crystal & space group & case & method & remark & result & observed \\
\hline
RhPt2Al3 & P4/mmm & (110) surface, 8.2 Å film & DFT (r2SCAN) & - & mean nearest-neighbor separation 2.575 Å; film thickness (nucleus to nucleus) 6.404 Å; minimum distance between any two atoms 2.496 Å & - \\
CsRbTeSe & P3m1 & neutral Te interstitial, 36-atom cell, from the pure elements & DFT (r2SCAN) & doubtful: it includes the strain energy of another functional's geometry & ΔE$_f$ 1.0 eV & - \\
In$_2$MgSr$_2$ & P4/mbm & - & PET-OMat-S (machine-learned potential) & - & heat of formation -0.3 eV/atom & - \\
Rh$_7$ScCa$_2$P$_3$ & I-4m2 & Ca-site Y, 1 out of 4 & DFT (PBEsol) & - & average DOS within approximately ±0.4 eV of the Fermi level 0.612 states/eV per atom & - \\
Ga$_3$PAsSb & P3m1 & neutral P on the Ga site (next to 3 As and 1 P), 36-atom supercell & r2SCAN+D3(BJ)-ATM & doubtful & net spin magnetic moment per cell 0.125 Bohr magnetons; highest spin magnetic moment among all atomic sites 0.019 Bohr magnetons & - \\
Te & Pm-3m & - & DFT (PBEsol) & - & V/N 31 Å³ per atom & Te (P3121): volume = 33.99 Å³/atom (diffraction) \\
Sn$_2$Ca$_2$TeSeO$_{12}$ & C2 & - & MS2 & doubtful: it includes the strain energy of another functional's geometry & heat of formation -1.9 eV/atom & - \\
Cu14InGa & P4/mmm & neutral In-on-Cu antisite (site 1 of 5), 32-atom cell & DFT (r2SCAN) & - & average DOS within approximately ±0.4 eV of the Fermi level 0.282 states/eV per atom & - \\
Zr5GaSn3 & P63/mcm & Hf substituting for Zr (8-fold site), 1 in 20 & hybrid DFT (HSE06) & - & average DOS within approximately ±0.4 eV of the Fermi level 0.499 states/eV per atom & - \\
Ga$_2$Os & Fddd & neutral Ga vacancy, supercell size: 36 atoms, chemical potential limit: Ga-rich & DFT (r2SCAN) & - & ΔE$_f$ 2.8 eV & - \\
CuSr$_2$O$_3$ & Immm & Cu-site B, 1 out of 5 & DFT (PBEsol) & doubtful: the average over energy may be far from the value at the Fermi level itself, and can even change the other way & average DOS within approximately ±0.4 eV of the Fermi level 0.110 states/eV per atom & - \\
BaKSb & P6$_3$/mmc & (11-20) facet, film thickness 11.9 Å & DFT-LDA & doubtful: it includes the strain energy of another functional's geometry & surface energy 0.5 J/m^2 & - \\
CaB$_2$NbO$_6$ & R-3 & neutral Nb vacancy, relative to the pure elements, supercell of 40 atoms & DFT (PBEsol) & - & ΔE$_f$ 5.0 eV & - \\
CrMo$_4$V$_8$ & C2/m & - & hybrid DFT (HSE06) & - & average DOS within approximately ±0.4 eV of the Fermi level 0.845 states/eV per atom & - \\
Cu$_2$Au$_{13}$ & P-1 & Au-site In (site 6 of 7), 1 out of 26 & PET-MAD-S 1.6 (machine-learned potential) & - & energy of substitution -0.3 eV & - \\
ordered Mg$_{0.125}$Zn$_{0.875}$O & I-42m & - & hybrid DFT (HSE06) & - & calculated largest gap near E$_F$ 2.716 eV; calculated energy separation between the highest filled and lowest empty states 2.716 eV & - \\
Ga$_2$Ag$_3$Sr & P-1 & neutral Ag vacancy (next to 5 Ag and 4 Ga), relative to the pure elements, supercell of 24 atoms & hybrid DFT (HSE06) & doubtful: it includes the strain energy of another functional's geometry & ΔE$_f$ 0.6 eV & - \\
GeAs$_2$Te$_4$ & R-3m & Te-site Pd (3-fold site), 1 out of 16 & hybrid DFT (HSE06) & - & calculated energy separation between the highest filled and lowest empty states 0.094 eV & - \\
Cs2Ca2H2ClF3 & Fmmm & - & DFT (r2SCAN) & - & V/N 21 Å³ per atom & - \\
Sn4BiTe5 & I4/m & (110) surface, 14.1 Å film & DFT-LDA & doubtful: it includes the strain energy of another functional's geometry & surface energy 0.4 J/m^2 & - \\
Mg2ZnHgSe2Te2 & Amm2 & - & MACE-MPA-0 (machine-learned potential) & - & heat of formation -0.7 eV/atom & - \\
Ga$_2$Ni$_2$LaMg & P-3m1 & neutral Mg vacancy, 24-atom supercell & hybrid DFT (HSE06) & - & average DOS within approximately ±0.4 eV of the Fermi level 0.499 states/eV per atom & - \\
ZnCd$_5$S$_3$Se$_3$ & R3 & Se-site Sb (site 3 of 3), 1 out of 12 & DFT (PBEsol) & - & net spin magnetic moment per cell 1 Bohr magnetons; highest spin magnetic moment among all atomic sites 0.227 Bohr magnetons & - \\
TiNa$_4$O$_4$ & P-1 & neutral O vacancy (site 3 of 4), 36-atom supercell & r2SCAN+rVV10 & - & calculated largest gap near E$_F$ 2.474 eV; calculated energy separation between the highest filled and lowest empty states 1.595 eV & - \\